DFT results

Formula	Symmetry	Case	Method	Remark	Result	experiment
MgZnO2 (magnesium zinc oxide)	P3m1	-	HSE06@PBE	-	calculated bandgap 3.59 eV	Mg0.5Zn0.5O (alloy): band gap 4.5 eV (film)
ZnTe (zinc telluride)	-	under 3 GPa	PET-OMAD-S (machine-learned potential)	-	bulk modulus B_0 63 GPa	ZnTe (F-43m) at ambient pressure: bulk modulus 50.9 GPa
tetragonal perovskite PbTiO3	-	biaxially strained by -3% in the (001) plane	PBEsol on HSE06 bands with spin–orbit coupling	-	directionally averaged hole mobility at 300 K 65.34 cm² V⁻¹ s⁻¹; μ_h (strain-plane average, 300 K) 79.64 cm² V⁻¹ s⁻¹; hole mobility μ_h normal to the plane of strain at 300 K 36.72 cm² V⁻¹ s⁻¹	-
SrMgSi (strontium magnesium silicide)	P-6m2	-	DFT (r2SCAN)	-	lowest optical-branch frequency at the BZ center (negative for an imaginary mode) 102.1 cm-1	-
α-CsCl	-	under 1.5 GPa	DFT-PBEsol	-	n_e − n_o 0.000	-
CdZnTe2 (cadmium zinc telluride)	R3m	-	PET-OMAD-S (machine-learned potential)	-	bulk modulus B_0 42 GPa	-
BeZnS2	P3m1	-	rSCAN	without LO-TO splitting	highest Γ-point phonon frequency 563 cm-1	-
Pt	Fm-3m	at 10 GPa	DFT-PBEsol	-	ρ(300 K) 6.9 μΩ·cm	Pt (Fm-3m) at ambient pressure: resistivity 9.83 μΩ cm (annealed)
cristobalite-type BAsO4	I-4	-	DFT-PBEsol	-	mean atomic volume 11.6 Å³/atom	volume 11.26 Å³/atom (diffraction)
Ta-Rh-Co compound TaRhCo2	P4/mmm	-	PET-OMAD-S (machine-learned potential)	-	mean atomic volume 12.5 Å³/atom	-
TiCrC2 (titanium chromium carbide)	R-3m	-	DFT (r2SCAN)	-	formation energy from the elements -0.40 eV/atom	-
Sn3PbTe4 (tin lead telluride)	Pm-3m	-	PET-OMAD-S (machine-learned potential)	-	S-wave velocity of the polycrystalline material 1.740 km s⁻¹; θ_D from elastic constants 182.5 K	-
zinc-blende CdTe	F-43m	at 3 GPa	DFT-PBEsol	doubtful	mean high-frequency relative permittivity 9.035; long-wavelength refractive index n_∞ averaged over polarisation directions 3.006	CdTe (F-43m) at ambient pressure: electronic permittivity 7.1, refractive index 2.67 (below the gap)
RbN3	P4/mmm	-	DFT-PBEsol	-	static ε_r 6.3	-
ScAuC (scandium gold carbide)	P6_3mc	-	DFT-PBEsol	without LO-TO splitting	highest Γ-point phonon frequency 445 cm-1	-
D022 NbAl3	I4/mmm	-	PBE+rVV10L	-	mean atomic volume 15.9 Å³/atom	-